According to HSE06@PBE, an isolated sheet of WSeTe (in-plane εxx = εyy = +1.2%) has a computed band gap of 1.6 eV.
According to WC, Y2InGaO6 (R3) has a computed band gap of 2.8 eV.
According to RPBE, GaAlNAs (P-6m2) has a computed band gap of 0.0 eV.
According to PBE0+D3(BJ), CaSrTi2O6 (Pmm2) (lattice fixed to that of CaSrHf2O6) has a computed band gap of 4.4 eV.
At the HSE06 level, anatase TiO2 (I41/amd) shows a computed band gap of 3.6 eV. Measurements on TiO2 (I41/amd) find a band gap of 3.2 eV (anatase).
At the GGA-PBE level, Li2Pd3SC8 (R-3m) shows a computed band gap of 0.0 eV.
At the HSE06@PBE level, Mo4S3Se5 (P3m1) shows a computed band gap of 1.1 eV.
According to mBJ, Sc2GeSiO7 (Cm) has a computed band gap of 5.7 eV.
At the GGA-PBE level, MgPbGe2N4 (Cm) (8 GPa) shows a computed band gap of 1.1 eV.
At the PBE0@PBE level, Mg2LaTe3F (P-6m2) shows a computed band gap of 3.3 eV.
At the HSE06@PBE level, Cd5SeTe4 (I-4) (+3% uniaxial strain along [110]) shows a computed band gap of 1.3 eV. Experimentally, unstrained Cd5SeTe4 (alloy, F-43m) has a band gap of 1.43 eV (photoluminescence).
According to vdW-DF-C09, a sheet of VOCl (-1% biaxial strain in its plane) has a computed band gap of 0.0 eV.
According to HSE06@PBE, PbBi4Te7 (P-3m1) (remark: doubtful: the step to a band edge, which was taken from another method's bands, may not hold here) has a computed band gap of 0.6 eV. Measurements on it find a band gap of 0.2 eV.
According to rev-vdW-DF2, MoReSe4 (P-6m2) (4.5 GPa) has a computed band gap of 0.0 eV.
At the r²SCANh level, GeSi2 (Imm2) shows a computed band gap of 1.2 eV.
According to revPBE, AuAlH4 (Cmmm) has a computed band gap of 0.0 eV.